{"compound": "Cd2PCl", "space_group": "P3m1, #156", "system": "Bi(Cd) defect (3-fold site), with 8.33% bismuth", "method": "PBE+D3(BJ)", "computed HOMO-LUMO energy gap ΔEHL [eV]": 0.000}
{"compound": "Hf2Zr2CN2", "space_group": "R3m, #160", "system": "neutral V(Hf) defect (6-fold site), supercell of 28 atoms", "method": "DFT-PBEsol", "average outward breathing displacement of the defect's nearest neighbours [angstrom]": 0.098, "largest host-atom relaxation distance [angstrom]": 0.108}
{"compound": "(100)-oriented ordered Ti0.5Zr0.5O2 surface", "space_group": "P-42_1m, #113", "system": "t_film = 9.5 Å", "method": "PET-OMat-S (machine-learned potential)", "surface energy per unit area [J/m2]": 0.76}
{"compound": "Fe3C (iron carbide)", "space_group": "Pnma, #62", "system": "B(C) defect, with 12.5% boron", "method": "DFT-PBEsol", "density of states within about 0.4 eV of the Fermi energy [states/eV per atom]": 0.974, "DOS spin polarization near EF [%]": -3.32, "net μ_spin per cell [Bohr magnetons]": 39.77, "highest spin magnetic moment among all atomic sites [Bohr magnetons]": 1.806}
{"compound": "BiSbSe3", "space_group": "Cc, #9", "method": "DFT-PBEsol", "separation of the closest pair of atoms [angstrom]": 2.643}
{"compound": "WMo2Si6", "space_group": "C222, #21", "method": "DFT-PBE", "cell length a [angstrom]": 4.617, "unit cell dimension b [angstrom]": 7.990, "c lattice constant [angstrom]": 6.620}
{"compound": "Zr4PtZn", "system": "(100)-cut slab, approximately 11 Å in thickness, {001}-oriented with respect to the parent tetragonal axes", "method": "DFT-PBEsol", "E_vac − EF [eV]": 3.92}
{"compound": "antifluorite magnesium germanide", "space_group": "Fm-3m, #225", "system": "neutral V(Ge) defect, supercell of 24 atoms, under magnesium-rich conditions", "method": "PBE+D3(BJ)", "remark": "doubtful: it includes the strain energy of another functional's geometry", "formation energy E_f [eV]": 1.70}
{"compound": "CdZn3SSe3", "space_group": "R3m, #160", "system": "neutral V(Cd) defect, supercell of 32 atoms", "method": "DFT (LDA)", "average outward breathing displacement of the defect's nearest neighbours [angstrom]": -0.258, "largest host-atom relaxation distance [angstrom]": 0.290}
{"compound": "(11-20)-oriented AlNbN2 surface", "space_group": "R-3m, #166", "system": "t_film = 4.3 Å", "method": "DFT-r2SCAN", "E_vac − EF [eV]": 3.78}
{"compound": "MoW2S6", "space_group": "Cm", "method": "r²SCAN+D3(BJ)", "cell length a [angstrom]": 5.494, "unit cell dimension b [angstrom]": 9.517, "c lattice constant [angstrom]": 6.432, "crystal density [g/cm^3]": 6.758, "average nearest-neighbor distance ⟨dNN⟩ [angstrom]": 2.402, "lattice angle β of the conventional cell [°]": 106.5}
{"compound": "LiBi", "space_group": "P4/mmm, #123", "system": "Ag(Bi) defect, 1-in-16 replacement", "method": "DFT-r2SCAN", "mean dopant-site bond length (CN = 12) [angstrom]": 3.157, "relative change in volume per atom [%]": -1.374}
{"compound": "LiAl", "system": "(110) film, about 11 Å thick, with Cd for the outermost Li", "method": "DFT-r2SCAN", "E_vac − EF [eV]": 3.78}
{"compound": "NbWC", "space_group": "P3m1", "system": "(11-20) surface, 4.6 Å film", "method": "DFT (LDA)", "remark": "doubtful: it includes the strain energy of another functional's geometry", "surface energy per unit area [J/m2]": 3.83}
{"compound": "ZrSnS4", "space_group": "C2/m, #12", "system": "two-dimensional crystal, 3-layer", "method": "DFT (LDA)", "ionization potential [eV]": 6.65}
{"compound": "(11-20)-oriented HfVN2 surface", "space_group": "P-6m2, #187", "system": "t_film = 8.9 Å", "method": "DFT-PBE", "density of states within about 0.2 eV of the Fermi energy [states/eV per atom]": 0.572}
{"compound": "(001)-oriented ordered NiGe0.5Si0.5 surface", "space_group": "P2_1/m, #11", "system": "t_film = 17.0 Å", "method": "DFT (LDA)", "E_vac − EF [eV]": 4.69}
{"compound": "Sr2CuO3 (distrontium cuprate)", "space_group": "Immm, #71", "method": "optB86b-vdW", "computed band gap [eV]": 0.00, "measured": "band gap 1.5 eV (single-chain cuprate)"}
{"compound": "(0001)-oriented ScInO3 surface", "space_group": "R-3, #148", "system": "t_film = 9.5 Å", "method": "DFT (LDA)", "CBM depth below vacuum [eV]": 3.73}
{"compound": "MgSnN2", "space_group": "R3m", "system": "O substituting for N (next to 3 Mg and 1 Sn), 1 in 14", "method": "PBE+D3(BJ)", "computed HOMO-LUMO energy gap ΔEHL [eV]": 0.000}
{"compound": "Cu2SeBr", "space_group": "R3m, #160", "method": "PBE+D3(BJ)", "density of states within about 0.4 eV of the Fermi energy [states/eV per atom]": 0.520}
{"compound": "VS2 (vanadium disulfide)", "space_group": "P-3m1, #164", "system": "Sb(S) defect, with 5.56% antimony", "method": "DFT (LDA)", "density of states within about 0.4 eV of the Fermi energy [states/eV per atom]": 0.588}
{"compound": "CoPt", "space_group": "R-3m, #166", "method": "rev-vdW-DF2", "density of states within about 0.2 eV of the Fermi energy [states/eV per atom]": 1.033, "avg. Fermi velocity vF [10⁵ m/s]": 3.999, "DOS spin polarization near EF [%]": -62.71, "highest spin magnetic moment among all atomic sites [Bohr magnetons]": 1.811, "measured": "CoPt (P4/mmm): ordered moment 1.7 μB (powder, for Co, neutron diffraction)"}
{"compound": "HfSi3O8", "space_group": "C2, #5", "method": "MACE-MPA-0 (machine-learned potential)", "mean atomic volume [Å³/atom]": 17.1}
{"compound": "CuSe2 (copper diselenide)", "space_group": "Pa-3, #205", "system": "(001) face, t_film = 12.1 Å", "method": "MACE-MPA-0 (machine-learned potential)", "surface energy per unit area [J/m2]": 0.15}
{"compound": "ScInN2", "space_group": "P4/mmm", "system": "(110) surface, 4.6 Å film", "method": "DFT-PBEsol", "ionization potential [eV]": 3.87}
{"compound": "(10-10)-oriented ordered Hf0.5Ti0.5N surface", "space_group": "P-3m1, #164", "system": "t_film = 5.3 Å", "method": "DFT-PBE", "density of states within about 0.2 eV of the Fermi energy [states/eV per atom]": 0.302}
{"compound": "Ti2NbVO8", "space_group": "C222", "method": "DFT-PBE", "E_f [eV/atom]": -2.78}
{"compound": "AuInSn", "space_group": "I4mm, #107", "method": "DFT-PBE", "cell length a [angstrom]": 3.366, "c lattice constant [angstrom]": 12.61, "crystal density [g/cm^3]": 10.01, "average nearest-neighbor distance ⟨dNN⟩ [angstrom]": 3.031, "separation of the closest pair of atoms [angstrom]": 3.029}
{"compound": "SnSi5C6", "space_group": "P31m, #157", "system": "neutral V(C) defect (site 2 of 3), 36-atom supercell, referenced to the pure elements", "method": "SevenNet-l3i5+D3(BJ) (machine-learned potential)", "formation energy E_f [eV]": 3.39}
{"compound": "BaCoNiAs2", "space_group": "I-4m2, #119", "method": "SevenNet-l3i5 (machine-learned potential)", "E_f [eV/atom]": -0.65}
{"compound": "Li2AgIn", "space_group": "F-43m, #216", "method": "WC", "density of states within about 0.4 eV of the Fermi energy [states/eV per atom]": 0.334}